Computed values

We ran r²SCAN+rVV10 on tetragonal LiTiPb₂O₆ in I4/m and found that its DOS within ~0.2 eV of E_F is 0.297 states/eV per atom.

When cubic TaCoCu₄ in F4̄3m is calculated with r²SCAN, the DOS within ~0.2 eV of E_F is 0.367 states/eV per atom, the G_H is 77.90 GPa, the VRH-averaged elastic modulus E is 207.5 GPa, the C11 is 331.8 GPa, the C12 is 142.9 GPa and the C44 is 68.48 GPa.

We ran HSE on tetragonal LaRh₂Ga₂ in P4/nmm and found that its DOS within ~0.2 eV of E_F is 0.404 states/eV per atom.

We ran HSE on orthorhombic Ir₃Fe₃Cu₂ in Cmmm (biaxial ε_∥ = -2.4%, (001) plane) and found that its DOS within ~0.2 eV of E_F is 0.363 states/eV per atom, its spin polarisation of the electronic states near the Fermi level is -23.43 % and its largest local spin magnetic moment μ_spin is 3.534 Bohr magnetons.

When rhombohedral TaRh in R3̄m is calculated with GGA-PBEsol, the DOS within ~0.2 eV of E_F is 1.202 states/eV per atom, the mean Fermi speed is 4.584 10⁵ m/s, the G_H is 65.07 GPa, the VRH-averaged elastic modulus E is 179.0 GPa, the total energy with respect to the Pmma structure is 280.1 meV/atom and the Hill-averaged Poisson ratio is 0.375.

When face-centered cubic Au (biaxial ε_∥ = -0.75%, (111) plane) is calculated with LDA, the DOS within ~0.2 eV of E_F is 0.278 states/eV per atom, the mean Fermi speed is 13.52 10⁵ m/s and the average in-plane stress (tensile positive) is -1.468 GPa.

We ran GGA-PBEsol on orthorhombic Sr₂CuO₃ in Immm and found that its DOS within ~0.2 eV of E_F is 0.118 states/eV per atom.

We ran vdW-DF3-opt2 on CsCl-type TiRu (under +2.25% shear between [110] and [001]) and found that its DOS within ~0.2 eV of E_F is 0.261 states/eV per atom, its mean Fermi speed is 7.185 10⁵ m/s, its strain energy is 1.957 meV/atom and its tangential stress is 1.967 GPa.

We ran PBEsol+SOC on rhombohedral Fe₃Sn₂ in R3̄m and found that its DOS within ~0.2 eV of E_F is 0.571 states/eV per atom, its largest local spin magnetic moment μ_spin is 2.055 Bohr magnetons and its magnitude of the largest atomic orbital magnetic moment is 0.059 Bohr magnetons. Measurements on it find an ordered moment of 2.1 μB (single crystal, for Fe, 5 K, saturation magnetization per Fe).

We ran BEEF-vdW on tetragonal TiMnAg₆ in P4/mmm and found that its DOS within ~0.2 eV of E_F is 0.825 states/eV per atom, its spin polarisation of the electronic states near the Fermi level is 12.49 % and its largest local spin magnetic moment μ_spin is 4.211 Bohr magnetons.

We ran GGA-PBEsol on Co4Ga3Pb in P4/mmm (on the lattice of Co4Ga3Ge) and found that its DOS within ~0.2 eV of E_F is 0.625 states/eV per atom, its spin polarisation of the electronic states near the Fermi level is 4.47 %, its largest local spin magnetic moment μ_spin is 0.442 Bohr magnetons, its magnetocrystalline anisotropy energy (positive for an easy axis) is -0.019 meV/atom, its K_u is -0.257 MJ/m³ and its atomic orbital magnetic moment (most magnetic element) is 0.020 Bohr magnetons.

When tetragonal ordered TiIn₀.₅Al₀.₅ in P4/mmm ((100)-plane biaxial strain: +1.6%, cell clamped out of plane) is calculated with GGA-PBEsol, the DOS within ~0.2 eV of E_F is 0.858 states/eV per atom, the mean Fermi speed is 3.046 10⁵ m/s, the strain energy is 7.217 meV/atom and the average in-plane stress (tensile positive) is 4.016 GPa.

When trigonal RuTi₂O₆ in P312 (biaxial ε_∥ = -0.75%, (0001) plane) is calculated with GGA-PBEsol, the DOS within ~0.2 eV of E_F is 0.415 states/eV per atom, the spin polarisation of the electronic states near the Fermi level is -41.59 %, the largest local spin magnetic moment μ_spin is 1.141 Bohr magnetons, the strain energy is 1.346 meV/atom and the average in-plane stress (tensile positive) is -2.564 GPa.

When orthorhombic Cu₃Al₅ in Pmmm is calculated with HSE, the DOS within ~0.2 eV of E_F is 0.298 states/eV per atom.

We ran rVV10 on hexagonal ordered Mg₀.₈₇₅Zn₀.₁₂₅ in P6̄m2 (-0.5% axial strain in the [11̄00] direction) (remark: doubtful) and found that its DOS within ~0.2 eV of E_F is 0.342 states/eV per atom.

When monoclinic ScZr₅ in Cm (pressurized to 0.5 GPa) is calculated with r²SCAN, the DOS within ~0.2 eV of E_F is 0.714 states/eV per atom.